Computed values

tetragonal U3Si, +1.2% biaxial strain parallel to (100)
functional: PET-MAD-S 1.6 (machine-learned potential)
volume: 19.0 Å³/atom
experiment: unstrained U3Si (I4/mcm): volume 19.77 Å³/atom (diffraction)

In3Al4As4Sb3 in #160
functional: SevenNet-0 (machine-learned potential)
volume: 28.9 Å³/atom

MgTaPt6 in P4/mmm
functional: BLYP
volume: 16.7 Å³/atom

USbBi in #129, +1.2% biaxial strain parallel to (001)
functional: PET-OMat-S (machine-learned potential)
volume: 29.3 Å³/atom

Y3PtCd2 in #164
functional: vdW-DF
volume: 24.6 Å³/atom

Ga6As3P2Sb in #8, uniaxial [001] strain of +2%
functional: GFN1-xTB (tight binding)
volume: 25.6 Å³/atom

VTi2Si3C6 in #156, uniaxial [11-20] strain of +1%
functional: DFT (r2SCAN)
volume: 11.5 Å³/atom

Si13C in #44, under 15 GPa
functional: DFT (r2SCAN)
volume: 16.5 Å³/atom

ordered Ta0.875Nb0.125 in #12
functional: DFT (r2SCAN)
volume: 18.1 Å³/atom

B2 CdO
functional: PET-OMat-S (machine-learned potential)
volume: 12.7 Å³/atom
experiment: CdO (Fm-3m): volume 12.94 Å³/atom (diffraction)

ordered Sn0.5Ge0.5Si2C2 in #8, -1.2% biaxial strain parallel to (010)
functional: PET-OMAD-S (machine-learned potential)
volume: 12.8 Å³/atom

Ru7Co in #225, +1.6% biaxial strain parallel to (001)
functional: GFN1-xTB (tight binding)
volume: 13.8 Å³/atom

La2Sc3Ga2N7 in I4mm
functional: DFT (r2SCAN)
volume: 13.3 Å³/atom

ordered Ga2.5Al0.5NAs2 in #8, uniaxial [001] strain of -3%
functional: DFT (r2SCAN)
volume: 18.1 Å³/atom

SrCu3V4O12 in #12
functional: PBE+U
volume: 10.3 Å³/atom

WZ AlAs, uniaxial [0001] strain of -2%
functional: rSCAN
volume: 22.6 Å³/atom
experiment: unstrained AlAs (F-43m): volume 22.67 Å³/atom (diffraction)

Zr3S2Se2Te2 in #164, +1% biaxial strain parallel to (0001)
functional: BEEF-vdW
volume: 28.9 Å³/atom

CoNi2Ge4 in #166
functional: DFT (r2SCAN)
volume: 14.2 Å³/atom

NiO2F in #20
functional: HSE03+SOC
volume: 9.8 Å³/atom

HfZrO4 in I41/a, -1% biaxial strain in the (001) plane
functional: DFT-PBEsol
volume: 10.8 Å³/atom

In4Te2SeS in R3m
functional: vdW-DF3-opt1
volume: 31.1 Å³/atom

TaMo8 in #139, under 6 GPa
functional: MACE-MPA-0 (machine-learned potential)
volume: 15.7 Å³/atom

W4Ni in #87, -3% biaxial strain parallel to (001)
functional: MEAM (force field)
remark: doubtful: it relaxed to a cell whose proportions differ from the given one's by over 8%
volume: 14.3 Å³/atom

N in #4
functional: HSE06+D3
volume: 21.1 Å³/atom